Simulation summary

Formula, Space group, System, Functional, Remark, Calculated band gap [eV], measured
Ir4Cu3, R3, at 20 GPa, HSE06 hybrid DFT, -, 0.0, -
cubic Cs2NaAlF6, "Fm-3m, no. 225", under biaxial strain of +2% in the (001) plane, HSE06 hybrid DFT, -, 8.9, -
SiGe, "P-6m2, no. 187", under 6 GPa, DFT-LDA, -, 0.2, "Si0.5Ge0.5 (alloy, amorphous): optical gap = 1.43 eV (film, hydrogenated a-Si,Ge:H, about 50 at.% Ge, magnetron sputtered, Tauc plot)"
K2ScSbTe3S, Pm, "+2.4% uniaxial strain along [001], other dimensions held", DFT (PBEsol), -, 1.4, -
Bi4O7, "P-1, no. 2", "(001) in-plane biaxial strain of +2%, no out-of-plane cell relaxation", GW (G0W0 from r²SCAN), -, 2.3, "unstrained Bi4O7 (P-1): band gap = 1.82 eV (powder, UV-vis diffuse reflectance)"
CuSnBi, "F-43m, no. 216", -, HSE12, -, 0.0, -
Sb2O2Te, I4/mmm, -, DFT (PBEsol), -, 0.0, -
Mg2Zn2S3Se, P3m1, -, ωB97X, -, 7.3, -
Zn4S3Te, "Pmm2, no. 25", -, rVV10, -, 1.1, -
BaBeSbH, "P3m1, no. 156", -, WC, -, 1.4, -
AlSiCN, "P3m1, no. 156", -, HSE06 hybrid DFT, -, 4.5, -
BeZnS2, "P3m1, no. 156", -2% [1-100] uniaxial strain, TASK, -, 4.2, -
SrCu3S2O2, "Amm2, no. 38", -, HSE06 hybrid DFT, doubtful: it relaxed to a cell whose proportions differ from the given one's by over 8%, 0.0, -
ilmenite-type ZnSiO3, R-3, -, r2SCAN meta-GGA, -, 4.7, -
HgTlF6, "P-1, no. 2", -, r²SCAN+D3(BJ), -, 0.0, -
β-TeO3, -, +0.8% [0001] uniaxial strain, DD-PBE0, -, 3.1, "unstrained TeO3 (R-3c): optical gap = 3.1 eV (at an unstated temperature, by diffuse reflectance)"
HfSn2Se6, "R-3, no. 148", +3.6% [11-20] uniaxial strain, vdW-DF-cx, -, 0.0, -
AuInS2, "Pmn21, no. 31", -, HSEsol, -, 0.0, -
Zr3Ti3AgIn, "R3, no. 146", -, HSE06 hybrid DFT, -, 0.0, -
Pt5Zn, "Cmmm, no. 65", -, HISS+SOC, -, 0.0, -
Cs2BaCl4, "I4/mmm, no. 139", -, HSE06 hybrid DFT, -, 5.9, -
La3SnN, Imm2, -, BLYP, doubtful: it relaxed to a cell whose proportions differ from the given one's by over 8%, 0.0, -
CdBiS2I, "C2/m, no. 12", keeping the MgBiS2I lattice, HSE06 hybrid DFT, -, 2.4, -
MgCdZn3SSe4, Cm, -, CAM-B3LYP, -, 5.0, -
SrHfN2, "P4/nmm, no. 129", -, mBJ, -, 2.5, -
ZnGeN2, "I-42d, no. 122", -, r²SCANh, -, 2.8, "ZnGeN2 (Pna21): band gap = 3.4 eV (vapor-liquid-solid grown, photoluminescence)"
TlPS2Se2, "P1, no. 1", -, r²SCAN+SOC, -, 1.4, -
MgMo2O4, "Fd-3m, no. 227", under 12 GPa, DFT-LDA, -, 0.0, -
RbCrS2, "R3m, no. 160", "(10-10) in-plane biaxial strain of +2%, no out-of-plane cell relaxation", DFT (PBEsol), -, 1.1, -
Ga3AlN2P2, "Cm, no. 8", -, HSE06 hybrid DFT, -, 0.9, -
FeO2, "P42nm, no. 102", -0.8% [100] uniaxial strain, PBE0, -, 2.0, -
Li2AgGa3O6, "C2/m, no. 12", -, HSE06 hybrid DFT, -, 4.1, -